Simulation summary

With GGA-PBEsol, we obtain for Al5P2As2Sb (#160) an average volume per atom of 23 Å³/atom.

Calculations on GeSi4 (#119) (pressure: 0.5 GPa) with GFN1-xTB (tight binding) yield an average volume per atom of 22 Å³/atom.

With r²SCAN, we obtain for CdAl2Se3Te (P1) a ΔHf of -0.9 eV atom⁻¹.

Calculations on BaZnOS (barium zinc oxysulfide) (#186) with r2SCAN+D3(BJ) yield an average volume per atom of 21 Å³/atom. As measured, BaZnOS (Cmcm) has a volume of 19.47 Å³/atom (240 K, diffraction).

With rev-vdW-DF2, we obtain for ScCu4Ga (F-43m) a ΔHf of -0.3 eV atom⁻¹.

With r2SCAN+SOC, we obtain for BiSr2SbO6 (#148) (pressure: 4 GPa) an average volume per atom of 14 Å³/atom.

Calculations on Y4P3Sb (#65) with HSE yield a calculated VBM–CBM gap of 0.0 eV.

With rVV10, we obtain for Pb2Tl2S3 (#12) (-1% biaxial strain parallel to (001)) a lowest optical phonon frequency at Γ (imaginary shown as negative) of 36.09 cm⁻¹.

With AM05, we obtain for Pt3Zr2Ca (#123) a ΔHf of -0.9 eV atom⁻¹.

With vdW-DF-cx, we obtain for La5LiS8 (I-4) (remark: doubtful: it includes the strain energy of another functional's geometry) a ΔHf of -2.3 eV atom⁻¹.

Calculations on SnBr2I2 (#15) with GLLB-SC yield an electron effective mass of 1.01 m₀.

Calculations on Cu3Au-type InNi3 (-1% uniaxial strain parallel to [110]) with r²SCAN yield a near-Fermi-level density of states (DOS, window half-width ≈ 0.2 eV) of 0.689 states/eV per atom, an average band velocity magnitude at EF of 2.963 10⁵ m/s, a spin polarization near the Fermi level of -64.17 %, a largest on-site spin moment of 0.359 Bohr magnetons, a strain energy Es of 0.834 meV/atom and a uniaxial stress (tension positive) of -2.172 GPa.

Calculations on BN (F-43m) with PET-OMAD-S (machine-learned potential) (remark: without LO-TO splitting) yield an ω_max(Γ) of 1026 cm⁻¹. In experiments on BN (F-43m), the highest zone-centre phonon is 1056 cm⁻¹ (zinc blende (cubic), Raman scattering).

With rigid-ion Morse (force field), we obtain for Li2O (Fm-3m) (+0.8% uniaxial strain along [110]) a strain energy Es of 0.245 meV/atom and a uniaxial stress (tension positive) of 1.188 GPa.

Calculations on TiNiGe (Pnma) with PBEsol+DMFT yield a largest persistent d-electron local moment in the paramagnet of 0.100 Bohr magnetons, a largest instantaneous d-shell magnetic moment of 1.626 Bohr magnetons and a quasiparticle mass enhancement of 1.224.

With PET-OMAD-S (machine-learned potential), we obtain for Al4RhCaSi2 (#123) a ΔHf of -0.5 eV atom⁻¹.

With GGA-PBEsol, we obtain for BeMg2Te3 (#9) a hole effective mass (harmonic mean over directions) of 0.412 m₀, a shear modulus (VRH average) of 17.15 GPa, a Hill-averaged Young's modulus of 45.37 GPa, a Poisson's ratio (Voigt–Reuss–Hill average) of 0.323 and a longitudinal sound velocity vl (polycrystalline) of 3.956 km s⁻¹.

Calculations on Al3In2P4Sb (#8) with GGA-PBEsol yield a shear modulus (VRH average) of 35.84 GPa, a Hill-averaged Young's modulus of 91.99 GPa, a Poisson's ratio (Voigt–Reuss–Hill average) of 0.283, a hardness (Vickers, empirical estimate) of 5.411 GPa and a longitudinal sound velocity vl (polycrystalline) of 5.524 km s⁻¹.

Calculations on MgPb2SSe2 (Cmc21) (on the lattice of MgHg2SSe2) with r²SCAN yield a lowest optical phonon frequency at Γ (imaginary shown as negative) of 25.35 cm⁻¹.

With SevenNet-l3i5 (machine-learned potential), we obtain for ScGaGe2O7 (#5) a shear modulus (VRH average) of 50.20 GPa, a Hill-averaged Young's modulus of 134.3 GPa, a Poisson's ratio (Voigt–Reuss–Hill average) of 0.338, a longitudinal sound velocity vl (polycrystalline) of 6.663 km s⁻¹, a transverse wave speed cT in a polycrystalline solid of 3.297 km s⁻¹ and a Debye temperature from elastic wave velocities of 479.2 K.

Calculations on Al2In4As3Sb3 (#156) with r²SCAN (remark: without LO-TO splitting) yield an ω_max(Γ) of 356 cm⁻¹.

Calculations on Al2In3P2Sb3 (#160) (+3% biaxial strain in (0001), no Poisson relaxation) with SevenNet-0 (machine-learned potential) yield a strain energy Es of 15.85 meV/atom and a mean in-plane stress σ∥ (positive = tensile) of 2.642 GPa.

With GGA-PBEsol, we obtain for rock-salt SnTe (Fm-3m) (+1% biaxial strain in the (111) plane) an a of 6.292 angstrom, a mass density of 6.570 g/cm^3, an average nearest-neighbor distance of 3.146 angstrom, a shortest bond length from Sn to its first coordination sphere of 3.146 angstrom, a maximum distance from Sn to its first-shell neighbors of 3.146 angstrom and a lattice strain perpendicular to the (111) planes of -1.019 %. When unstrained SnTe (Fm-3m) is measured, the density is 6.5 g/cm³. When unstrained SnTe (cubic, Fm-3m) is measured, a = 6.298 Å.

With TPSS, we obtain for WZ indium phosphide an energy relative to zinc blende of 3.39 meV/atom.

Calculations on GaNb (#63) with r²SCAN (remark: without LO-TO splitting) yield an ω_max(Γ) of 299 cm⁻¹.

With HSE12, we obtain for HgRbCsGeSe4 (#23) a calculated VBM–CBM gap of 2.9 eV.

Calculations on MoNbVP3 (#146) (-0.8% biaxial strain parallel to (0001)) with r²SCAN yield an average volume per atom of 14 Å³/atom.

Calculations on Nb3V (#123) with MACE-MPA-0 (machine-learned potential) (remark: without LO-TO splitting) yield an ω_max(Γ) of 226 cm⁻¹.

With HSE, we obtain for Li3BrICl (Cc) (-0.75% biaxial strain in the (100) plane) a calculated VBM–CBM gap of 5.5 eV.

Calculations on PtMn3N antiperovskite with r2SCAN+rVV10 (remark: not the ground state) yield a near-Fermi-level density of states (DOS, window half-width ≈ 0.2 eV) of 0.448 states/eV per atom, a spin polarization near the Fermi level of -36.32 % and a largest on-site spin moment of 3.372 Bohr magnetons.

Calculations on CoCu2Ba2O2S2 (#139) (pressure: 3 GPa) with EV93 yield a near-Fermi-level density of states (DOS, window half-width ≈ 0.2 eV) of 0.283 states/eV per atom, a spin polarization near the Fermi level of -62.86 % and a largest on-site spin moment of 1.919 Bohr magnetons. Measurements on CoCu2Ba2O2S2 (I4/mmm) at ambient pressure find an ordered moment of 4.45 μB (for Co, powder neutron diffraction).

Calculations on Ga2BP3 (#36) with GGA-PBEsol (remark: without LO-TO splitting) yield an ω_max(Γ) of 702 cm⁻¹.